Q: What does PBE give for phenacite-type germanium(IV) nitride (under uniaxial strain of -1.5% in the [0001] direction)?
A: The average electron effective mass is 0.22 m₀.

Q: What does RPBE give for titanium monosilicide (Fm-3m)?
A: The DOS near E_F (about ±0.2 eV) is 0.303 states/eV per atom and the Fermi-surface average of v_F is 3.363 10⁵ m/s.

Q: What does r2SCAN give for P1 Sb1 Sr1 (P4/nmm) (remark: doubtful: the k-mesh, or the interpolation on it, may be too coarse)?
A: The DOS near E_F (about ±0.2 eV) is 0.086 states/eV per atom.

Task: estimate the HSE06@PBE result for C1 Ge1 O4 (P21) (using the SiCO4 cell parameters).
Answer: calculated direct gap E_g,dir 5.746 eV

Q: What does rev-vdW-DF2 give for Ge1 S1 Se1 (P3m1)?
A: The arithmetic mean of the Voigt and Reuss shear moduli is 15.24 GPa, the Young's modulus (Voigt–Reuss–Hill average) is 39.99 GPa, the elastic tensor component C11 is 88.88 GPa, the elastic tensor component C12 is 43.71 GPa, the elastic tensor component C13 is 21.25 GPa and the elastic tensor component C33 is 30.13 GPa.

Task: estimate the SevenNet-l3i5 (machine-learned potential) result for monoclinic hafnia (P21/c) (at 6 GPa).
Answer: atomic volume 11.3 Å³/atom
In the lab, HfO2 (P21/c) at ambient pressure shows a volume of 11.53 Å³/atom (diffraction).

Q: What does MACE-MPA-0 (machine-learned potential) give for Mg1 Pb1 S1 Se1 (Pmm2)?
A: The atomic volume is 27.1 Å³/atom.

Task: estimate the PBE+D3(BJ) result for H2 Li1 N1 (P42/ncm).
Answer: softest optical mode frequency at q = 0 (negative if unstable) 137.0 cm⁻¹, ε_∞ (isotropic average) 3.028, long-wavelength index of refraction (isotropic average) 1.740 and refractive index difference n_e − n_o -0.045